Task: estimate the HSE06@PBE result for the (010) TlAgTe surface in Pnma (9.9 Å thick).
Answer: calculated band gap 1.8 eV

Q: What does PBEsol give for the (11-20) surface of Pb5S4Se in R-3m (6.3 Å film)?
A: The calculated band gap is 0.0 eV.

Q: What does HSE06@PBE give for BaSiN2 in Cmce?
A: The calculated band gap is 4.2 eV.
As measured, it has a band gap of 4.1 eV (powder, diffuse reflectance).

Task: estimate the HSE06 result for ordered In0.5Al0.5P0.5As0.5 in P3m1.
Answer: calculated band gap 1.7 eV

Q: What does LDA give for the (11-20) CuPt-ordered In0.5Ga0.5Sb surface (8.9 Å thick)?
A: The calculated band gap is 0.6 eV.
Experiment gives bulk In0.5Ga0.5Sb (alloy, F-43m) a band gap of 0.43 eV.

Q: What does optB86b-vdW give for TiAl in C2/m?
A: The calculated band gap is 0.0 eV.
As measured, TiAl (P4/mmm) has a band gap of 0 eV (metallic, no gap).

Q: What does PBE0@PBE give for the (11-20) CuPt-ordered In0.5Al0.5P surface (8.0 Å thick)?
A: The calculated band gap is 2.8 eV.
When In0.5Al0.5P (alloy, F-43m) is measured, the smallest direct gap is 2.69 eV (film, 5 K).

Task: estimate the PBEsol result for the (010) surface of magnesium silicon phosphide (MgSiP2) in Pna21 (12.1 Å thick).
Answer: calculated band gap 1.6 eV
In experiments on bulk MgSiP2 (chalcopyrite, I-42d), the band gap is 2.34 eV (UV-vis-NIR transmittance).

Q: What does HSE06@PBE give for the (11-20) NaNCO surface in R3m (8.6 Å thick)?
A: The calculated band gap is 5.8 eV.

Task: estimate the PBE+D3 result for a two-dimensional (2D) nanosheet of alpha-bismuth selenide (3L).
Answer: calculated band gap 0.5 eV
In experiments on Bi2Se3 (tetradymite-type layered, R-3m), the optical gap is 0.58 eV (few layers, film, 4 layers, optical absorption).

Task: estimate the HSEsol result for the (11-20) CuLuNI surface in P3m1 (7.4 Å thick).
Answer: calculated band gap 2.4 eV

Q: What does PBEsol+SOC give for a film with its surfaces parallel to the (001) planes of ordered W0.5Mo0.5 (~13 Å thick ({110} of the parent cubic lattice))?
A: The calculated band gap is 0.0 eV.

Q: What does RPBE+D3 give for In2Al3P2As3 in Cm?
A: The calculated band gap is 1.2 eV.

Q: What does PBE give for SiC3 in P-4m2?
A: The calculated band gap is 1.6 eV.

Task: estimate the PBE result for the (110) AlYSi surface in Cmcm (11.2 Å thick).
Answer: calculated band gap 0.0 eV

Q: What does r2SCAN+D3(BJ) give for a two-dimensional (2D) nanosheet of titanium trisulfide (TiS3) in P21/m (1-layer slab)?
A: The calculated band gap is 0.5 eV.
Experimentally, bulk TiS3 (P21/m) has a band gap of 0.9 eV (77 K, photocurrent spectroscopy).